Calculations on a 2D form of GaSe (+4% biaxial strain in its plane) with LDA yield an electron affinity of 4.6 eV. With PBEsol, we obtain for PtNiSi4 (R-3m) (at 2.5 GPa) a lattice constant a of 3.942 Å, a lattice constant c of 19.20 Å, a density of 7.060 g/cm³, a mean distance to the nearest neighbour of 2.352 Å and a mean distance from the Pt site to its 8 nearest neighbours of 2.460 Å. With SevenNet-l3i5 (machine-learned potential), we obtain for Zr₃Mo₃C₄Si₂ (P3̄m1) a volume of 13 Å³ per atom. Calculations on ScYAl2O6 (Fm-3m) with PW91 yield a mean electron mass of 0.66 electron masses. Calculations on WMoSe₄ (P6̄m2) (+1.2% biaxial strain in the (0001) plane) with GFN1-xTB (tight binding) yield a volume of 20 Å³ per atom. With CHGNet 0.3.0 (machine-learned potential), we obtain for Lu₂ScAlO₆ (I4/m) (at 8 GPa) a volume of 11 Å³ per atom. When LaNbO4 (monoclinic, C2/c) at ambient pressure is measured, the density is 5.906 g/cm³ (powder, X-ray density, XRD unit cell). With r²SCAN, we obtain for LaNbO₄ (I4₁/a) (at 5 GPa) a lattice constant a of 5.348 Å, a lattice constant c of 11.38 Å, a density of 6.035 g/cm³, a mean distance to the nearest neighbour of 1.964 Å and a mean distance from the La site to its 8 nearest neighbours of 2.471 Å. Calculations on Sr₂Zr₂Ni₃O₈ (I4/mmm) with LDA yield a density of states within about 0.4 eV of the Fermi level of 0.503 states/eV per atom. With HSE06@PBE, we obtain for InGa₄AlP₆ (Cm) (+1% biaxial strain in the (100) plane) a calculated smallest direct gap of 2.114 eV. As measured, MgGeO3 (Pbca) at ambient pressure has an optical gap of 5.68 eV (polycrystal, 295 K, diffuse reflectance). Calculations on ilmenite-type MgGeO₃ (R3̄) (at 1.5 GPa) with PBE0@PBE yield a calculated band gap of 6.6 eV. Calculations on MoSeTe (R3m) with LDA (remark: doubtful: it includes the strain energy of another functional's geometry) yield an energy of formation of -0.5 eV per atom. Calculations on GeSi₅C₆ (P3m1) (+1.5% uniaxial strain along [11-20]) with CHGNet 0.3.0 (machine-learned potential) yield a volume of 11 Å³ per atom.